DFT results

BiSeI [C2/m, No. 12] | hybrid DFT (HSE06) | calculated band gap: 1.87 eV; vs lab value: BiSeI (Pnma): band gap = 1.3 eV (experimental value quoted from Springer Materials)
LiIr [P-6m2, No. 187] | r2SCAN with spin-orbit coupling | mean spin splitting at the Fermi level in r2SCAN: 43 meV
wurtzstannite Cu2CdGeS4 | DD-r2SCANH with spin-orbit coupling | calculated band gap: 1.67 eV; vs lab value: band gap = 2.05 eV (orthorhombic)
BiTaO4 [Cmc21, No. 36] | r2SCAN+D3 | lowest optical vibration: -13 cm⁻¹
BaSrNb2O6 [Fm-3m, No. 225] | DFT (r2SCAN) | density: 6.24 g/cm³ | energy above competing phases: 6 meV/atom | cohesive energy: 6.47 eV/atom | states at Fermi level: 0.24 per eV per atom
K2Ra [P63/mmc, No. 194] | DFT (r2SCAN) | formation energy: 0.07 eV per atom
Mg3Pd2AuH3 [Pmmm, No. 47] | r2SCAN, Reuss's bound at 300 K | Reuss bulk modulus at 300 K by r2SCAN: 82 GPa
K3Cu3P2 [R-3m] | DFT (r2SCAN) | density: 3.32 g/cm³ | energy above competing phases: -48 meV/atom | cohesive energy: 3.04 eV/atom